Simulation summary

crystal & space group & system & functional & remark & result & lab value \\
\hline
MgHfSi (magnesium hafnium silicide) & P63/mmc, #194 & - & DFT (PBEsol) & - & crystallographic density D_x 7.362 g/cm^3; nearest-neighbor distance averaged over all atoms 2.703 angstrom; a-axis lattice constant 4.440 angstrom; c lattice constant 6.099 angstrom; ⟨d⟩ from the Mg site to its 3 NNs 2.564 angstrom & - \\
inverse perovskite Ca3SnO & - & -1.5% isotropic strain within the (001) plane & DFT (PBE) & - & crystallographic density D_x 3.819 g/cm^3; nearest-neighbor distance averaged over all atoms 2.592 angstrom; smallest first-neighbour distance of oxygen 2.383 angstrom; longest O–neighbour distance in the first coordination sphere 2.441 angstrom; out-of-plane strain ε_⊥ for the (001) orientation 0.892 % & - \\
Co3NiSi4 (cobalt nickel silicide) & R3, #146 & - & DFT (PBEsol) & - & crystallographic density D_x 6.719 g/cm^3; nearest-neighbor distance averaged over all atoms 2.313 angstrom; a-axis lattice constant 6.231 angstrom; c lattice constant 7.669 angstrom; ⟨d⟩ from the Ni site to its 13 NNs 2.526 angstrom & - \\
MgSn2SSe2 & P-3m1 & - & DFT (PBE) & - & crystallographic density D_x 5.044 g/cm^3; nearest-neighbor distance averaged over all atoms 2.860 angstrom; a-axis lattice constant 4.120 angstrom; c lattice constant 10.12 angstrom; ⟨d⟩ from the Sn site to its 6 NNs 2.975 angstrom & - \\
anti-Ruddlesden–Popper Ca4Bi2O & - & - & DFT (r2SCAN) & - & crystallographic density D_x 5.309 g/cm^3; nearest-neighbor distance averaged over all atoms 2.714 angstrom; a-axis lattice constant 4.744 angstrom; c lattice constant 16.52 angstrom; ⟨d⟩ from the Bi site to its 9 NNs 3.335 angstrom & a = 4.719 Å \\
Hf2Pt2SSe7 & P3m1 & - & PBE+D3(BJ) & - & crystallographic density D_x 8.308 g/cm^3; nearest-neighbor distance averaged over all atoms 2.572 angstrom; a-axis lattice constant 3.707 angstrom; c lattice constant 22.38 angstrom; ⟨d⟩ from the Hf site to its 6 NNs 2.644 angstrom & - \\
cubic HfO2 & Fm-3m & - & DFT (PBE) & - & crystallographic density D_x 10.71 g/cm^3; nearest-neighbor distance averaged over all atoms 2.196 angstrom; a-axis lattice constant 5.072 angstrom; ⟨d⟩ from the Hf site to its 8 NNs 2.196 angstrom & density 10.3 g/cm³ (fluorite, high-temperature phase), a = 5.11 Å (cubic) \\
ZrSiO4 & Cmmm, #65 & - & DFT-LDA & - & crystallographic density D_x 5.019 g/cm^3; nearest-neighbor distance averaged over all atoms 1.841 angstrom; a-axis lattice constant 6.337 angstrom; unit-cell parameter b 6.506 angstrom; c lattice constant 2.942 angstrom; ⟨d⟩ from the Zr site to its 6 NNs 2.059 angstrom & ZrSiO4 (phase not stated): density 4.69 g/cm³ \\
Cu2GeSTe2 & P3m1 & - & DFT (PBEsol) & - & crystallographic density D_x 7.015 g/cm^3; nearest-neighbor distance averaged over all atoms 2.602 angstrom; a-axis lattice constant 3.775 angstrom; c lattice constant 9.341 angstrom; average first-shell bond length around the Cu site 2.609 angstrom & - \\
VN (vanadium nitride) & P63mc, #186 & - & DFT (PBE) & - & crystallographic density D_x 5.022 g/cm^3; nearest-neighbor distance averaged over all atoms 1.868 angstrom; a-axis lattice constant 3.009 angstrom; c lattice constant 5.478 angstrom; shortest V nearest-neighbor distance 1.868 angstrom & VN (B1 rock-salt, Fm-3m): density 6.04 g/cm³ (directly measured, not X-ray) \\
Si2CGe & P3m1 & at 4 GPa & DFT (PBEsol) & - & crystallographic density D_x 4.225 g/cm^3; nearest-neighbor distance averaged over all atoms 2.083 angstrom; smallest first-neighbour distance of carbon 1.824 angstrom; longest C–neighbour distance in the first coordination sphere 1.958 angstrom; ΔV/V_0 -6.931 % & - \\
beta-pyrochlore RbOs2O6 & - & -1.5% strain applied along the [001] axis & DFT (PBEsol) & - & crystallographic density D_x 7.191 g/cm^3; nearest-neighbor distance averaged over all atoms 2.040 angstrom; smallest first-neighbour distance of osmium 1.906 angstrom; longest Os–neighbour distance in the first coordination sphere 1.917 angstrom; mean lateral strain ε_lat 0.443 % & - \\
SrSi2 & P4132 & +1.5% biaxial strain in the (001) plane & DFT (PBEsol) & - & crystallographic density D_x 3.437 g/cm^3; nearest-neighbor distance averaged over all atoms 2.662 angstrom; smallest first-neighbour distance of silicon 2.388 angstrom; longest Si–neighbour distance in the first coordination sphere 2.393 angstrom; out-of-plane strain ε_⊥ for the (001) orientation -1.673 % & unstrained SrSi2 (cubic, P4332): density 3.35 g/cm³ \\
InPb2N (indium lead nitride) & P63/mmc, #194 & - & DFT (PBE) & - & crystallographic density D_x 9.372 g/cm^3; nearest-neighbor distance averaged over all atoms 2.776 angstrom; a-axis lattice constant 3.513 angstrom; c lattice constant 18.01 angstrom; ⟨d⟩ from the Pb site to its 3 NNs 2.530 angstrom & - \\
B2 OsSi & - & - & DFT (PBE) & - & crystallographic density D_x 13.96 g/cm^3; nearest-neighbor distance averaged over all atoms 2.564 angstrom; a-axis lattice constant 2.961 angstrom; ⟨d⟩ from the Os site to its 8 NNs 2.564 angstrom & density 13.98 g/cm³ (CsCl type), a = 2.963 Å (CsCl type) \\
FeSb (iron antimonide) & P63/mmc, #194 & - & DFT (PBE) & doubtful & crystallographic density D_x 8.623 g/cm^3; nearest-neighbor distance averaged over all atoms 2.560 angstrom; a-axis lattice constant 3.968 angstrom; c lattice constant 5.017 angstrom; ⟨d⟩ from the Sb site to its 6 NNs 2.612 angstrom & density 8.05 g/cm³ (hexagonal, X-ray diffraction), a = 4.06 Å (hexagonal, X-ray diffraction) \\
Th2InH4 (thorium indium hydride) & I4/mcm, #140 & - & DFT (r2SCAN) & - & crystallographic density D_x 9.746 g/cm^3; nearest-neighbor distance averaged over all atoms 2.238 angstrom; a-axis lattice constant 7.774 angstrom; c lattice constant 6.574 angstrom; ⟨d⟩ from the In site to its 18 NNs 3.242 angstrom & - \\
wurtzite AlAs & - & - & DFT (PBEsol) & - & crystallographic density D_x 3.692 g/cm^3; a-axis lattice constant 4.009 angstrom; c lattice constant 6.588 angstrom; ⟨d⟩ from the Al site to its 4 NNs 2.460 angstrom & AlAs (zincblende, F-43m): density 3.76 g/cm³ (calculated from lattice parameter) \\
Sc6YN7 (scandium yttrium nitride) & R-3m, #166 & - & DFT (PBEsol) & - & crystallographic density D_x 4.681 g/cm^3; nearest-neighbor distance averaged over all atoms 2.255 angstrom; a-axis lattice constant 3.199 angstrom; c lattice constant 54.86 angstrom; ⟨d⟩ from the Y site to its 6 NNs 2.350 angstrom & - \\
MgYAuPb & F-43m & - & DFT (PBE) & - & crystallographic density D_x 9.059 g/cm^3; nearest-neighbor distance averaged over all atoms 3.135 angstrom; a-axis lattice constant 7.239 angstrom; ⟨d⟩ from the Pb site to its 8 NNs 3.135 angstrom & - \\
La2CuVO6 (lanthanum copper vanadium oxide) & P4/mmm, #123 & - & DFT (PBEsol) & - & crystallographic density D_x 6.985 g/cm^3; nearest-neighbor distance averaged over all atoms 2.047 angstrom; a-axis lattice constant 3.792 angstrom; c lattice constant 8.075 angstrom; ⟨d⟩ from the Cu site to its 6 NNs 1.975 angstrom & - \\
Pb2TiSnO6 (lead titanium tin oxide) & Fm-3m, #225 & -2% strain applied along the [110] axis & DFT (PBE) & - & crystallographic density D_x 8.520 g/cm^3; nearest-neighbor distance averaged over all atoms 2.138 angstrom; smallest first-neighbour distance of lead 2.764 angstrom; longest Pb–neighbour distance in the first coordination sphere 2.963 angstrom; mean lateral strain ε_lat 0.763 % & - \\
Sr2TiMnTe6 & P-3m1 & - & DFT (PBEsol) & - & crystallographic density D_x 6.035 g/cm^3; nearest-neighbor distance averaged over all atoms 2.855 angstrom; a-axis lattice constant 7.392 angstrom; c lattice constant 6.068 angstrom; ⟨d⟩ from the Mn site to its 8 NNs 2.764 angstrom & - \\
Cd3SnSe4 (cadmium tin selenide) & Cmmm, #65 & - & DFT (PBEsol) & - & crystallographic density D_x 6.889 g/cm^3; nearest-neighbor distance averaged over all atoms 2.824 angstrom; a-axis lattice constant 8.054 angstrom; unit-cell parameter b 11.39 angstrom; c lattice constant 4.054 angstrom; ⟨d⟩ from the Sn site to its 2 NNs 2.906 angstrom & - \\
ZnIn & Pm-3m & - & DFT (PBEsol) & - & crystallographic density D_x 7.380 g/cm^3; nearest-neighbor distance averaged over all atoms 2.975 angstrom; a-axis lattice constant 3.435 angstrom; ⟨d⟩ from the In site to its 8 NNs 2.975 angstrom & - \\
antiperovskite ZnCNi3 & - & - & DFT (PBE) & - & crystallographic density D_x 7.862 g/cm^3; nearest-neighbor distance averaged over all atoms 2.041 angstrom; a-axis lattice constant 3.769 angstrom; ⟨d⟩ from the Zn site to its 12 NNs 2.665 angstrom & - \\
Al2Pt intermetallic & P4/mmm, #123 & - & DFT (r2SCAN) & - & crystallographic density D_x 7.903 g/cm^3; nearest-neighbor distance averaged over all atoms 2.571 angstrom; a-axis lattice constant 4.178 angstrom; c lattice constant 2.997 angstrom; ⟨d⟩ from the Pt site to its 8 NNs 2.571 angstrom & Al2Pt (Fm-3m): density 7.963 g/cm³ (X-ray) \\
Sn3CGe2 & P3m1, #156 & - & DFT (PBEsol) & - & crystallographic density D_x 5.882 g/cm^3; nearest-neighbor distance averaged over all atoms 2.419 angstrom; a-axis lattice constant 4.063 angstrom; c lattice constant 10.14 angstrom; average first-shell bond length around the Sn site 2.490 angstrom & - \\
Zn5Se4Te & I-4m2 & - & DFT (PBEsol) & - & crystallographic density D_x 5.450 g/cm^3; nearest-neighbor distance averaged over all atoms 2.467 angstrom; a-axis lattice constant 4.056 angstrom; c lattice constant 28.54 angstrom; ⟨d⟩ from the Zn site to its 4 NNs 2.481 angstrom & - \\
B2 ScRu & Pm-3m, #221 & -1.5% isotropic strain within the (001) plane & DFT (PBE) & - & crystallographic density D_x 7.442 g/cm^3; nearest-neighbor distance averaged over all atoms 2.767 angstrom; smallest first-neighbour distance of ruthenium 2.767 angstrom; longest Ru–neighbour distance in the first coordination sphere 2.767 angstrom; out-of-plane strain ε_⊥ for the (001) orientation 1.224 % & unstrained ScRu (B2, Pm-3m): density 7.4 g/cm³ \\
AuSn & Pm-3m & - & DFT (PBEsol) & - & crystallographic density D_x 12.41 g/cm^3; nearest-neighbor distance averaged over all atoms 3.016 angstrom; a-axis lattice constant 3.483 angstrom; shortest Au nearest-neighbor distance 3.016 angstrom & AuSn (δ, NiAs type, P63/mmc): density 11.74 g/cm³ \\
Nb3Mo3CN5 & P3m1, #156 & - & DFT (PBE) & - & crystallographic density D_x 8.324 g/cm^3; nearest-neighbor distance averaged over all atoms 2.138 angstrom; a-axis lattice constant 3.174 angstrom; c lattice constant 14.83 angstrom; ⟨d⟩ from the Nb site to its 6 NNs 2.222 angstrom & - \\